DFT results

HSE06@PBE gives trigonal GeSb4Te7 (ε_[0001] = -1%, uniaxial) (remark: doubtful: the step to a band edge, which was taken from another method's bands, may not hold here) a calculated minimum direct energy gap of 0.229 eV.
SevenNet-l3i5 (machine-learned potential) predicts that Mg2PBr (space group P3m1) (-3.6% biaxial strain in the (0001) plane, other dimensions held) has an energy difference ΔE with respect to the unstrained lattice of 26.27 meV per atom and an average of the two in-plane principal stresses (tension taken as positive) of -5.401 GPa.
PBE+D3(BJ) predicts that In2Ga3AuSb6 (space group P3m1) (remark: doubtful: it includes the strain energy of another functional's geometry) has a formation energy of 0.02 eV atom⁻¹.
PET-MAD-S 1.6 (machine-learned potential) gives CaZrPd4Bi2 (space group R-3m) (+1.5% biaxial strain in the (0001) plane, other dimensions held) an energy difference ΔE with respect to the unstrained lattice of 5.641 meV per atom and an average of the two in-plane principal stresses (tension taken as positive) of 2.883 GPa.
LDA predicts that Nb4C3N (space group Pm-3m) has a bulk modulus B of 334 GPa.
PET-OMAD-S (machine-learned potential) gives YGa2Al3N6 (space group P3m1) (+3% biaxial strain in the (11-20) plane, other dimensions held) an energy difference ΔE with respect to the unstrained lattice of 25.20 meV per atom and an average of the two in-plane principal stresses (tension taken as positive) of 10.72 GPa.
PBEsol predicts that Nb2C (space group P-3m1) (+2.4% isotropic strain within the (0001) plane) (remark: without LO-TO splitting) has a highest phonon wavenumber at q = 0 (without LO–TO splitting) of 602 cm⁻¹.
HSE06 gives Cr2SbTe (space group P-6m2) (+1.2% isotropic strain within the (0001) plane) a maximum site-projected spin moment of 3.777 Bohr magnetons.
PBE+D3 gives a sheet of AuCl (biaxial strain ε∥ = +1%) a valence band maximum below the vacuum level of 5.69 eV.
r2SCAN predicts that Hg2Mn4Se5Te (space group P3m1) has a volume per atom of 28.0 Å³ per atom.
PBE gives Sc2Os3Co2B4 (space group Pbam) a volume per atom of 11.0 Å³ per atom.
When ZrGeO4 (I41/a) is measured, the highest zone-centre phonon is 802 cm⁻¹ (powder, Raman spectroscopy). PBE predicts that ZrGeO4 (space group P-4m2) (remark: without LO-TO splitting) has a highest phonon wavenumber at q = 0 (without LO–TO splitting) of 678 cm⁻¹.